Simulation summary

At the r2SCAN level, Ti₄MoAl₃ (P4/mmm, No. 123) shows a volume per atom of 16.0 Å^3/atom.
At the SevenNet-0 (machine-learned potential) level, Cu₃In₄ (C2/m, No. 12) shows a volume per atom of 20.4 Å^3/atom.
According to PBEsol, CaO (Pm-3m) (at 2 GPa) has a volume per atom of 11.9 Å^3/atom. In the lab, CaO (Fm-3m) at ambient pressure shows a volume of 13.91 Å³/atom (diffraction).
At the HSE06 level, Co₄Au₅In (P4/mmm, No. 123) (remark: doubtful: it relaxed to a cell whose proportions differ from the given one's by over 8%) shows a volume per atom of 16.5 Å^3/atom.
At the r2SCAN+D4 level, C₃Cl₃N₃ (C2/c, No. 15) (at 8 GPa) shows a volume per atom of 13.0 Å^3/atom. As measured, C3Cl3N3 (Pmmn) at ambient pressure has a volume of 21.63 Å³/atom (diffraction).
At the r2SCAN level, Ga₂Si₂O₇ (C2/m, No. 12) shows a volume per atom of 10.4 Å^3/atom.
At the PBEsol level, Fe3Ge (Pm-3m) shows a volume per atom of 11.5 Å^3/atom. Experimentally, Fe3Ge (P63/mmc) has a volume of 12.21 Å³/atom (diffraction).
At the MACE-MPA-0 (machine-learned potential) level, Mg₂SnHg₂S₅ (R3m, No. 160) shows a volume per atom of 20.8 Å^3/atom.
At the GAM level, ZrMoSi (Pnma) (-2% biaxial strain in the (100) plane) shows a volume per atom of 15.8 Å^3/atom.
According to r2SCAN, BaAu₂Al₂ (C2/m, No. 12) (at 0.5 GPa) has a volume per atom of 23.2 Å^3/atom.
According to PBEsol, Fe13CoIr2 (P4/mmm) has a volume per atom of 11.6 Å^3/atom.
At the PBEsol+D3(BJ) level, InAl₅As₃P₃ (P3m1, No. 156) shows a volume per atom of 21.9 Å^3/atom.
At the r2SCAN level, LaNiBi₂ (P4/nmm, No. 129) shows a volume per atom of 26.3 Å^3/atom.
At the PBEsol level, Cu3Ag (Pmmn) shows a volume per atom of 12.7 Å^3/atom.
At the rev-vdW-DF2 level, bcc SF₆ (remark: doubtful: two programs disagree under rev-vdW-DF2) shows a volume per atom of 14.0 Å^3/atom. Experimentally, SF6 (C2/m) has a volume of 12.64 Å³/atom (diffraction).
At the MACE-MPA-0 (machine-learned potential) level, La2CoIr3B4C2 (C222) shows a volume per atom of 12.8 Å^3/atom.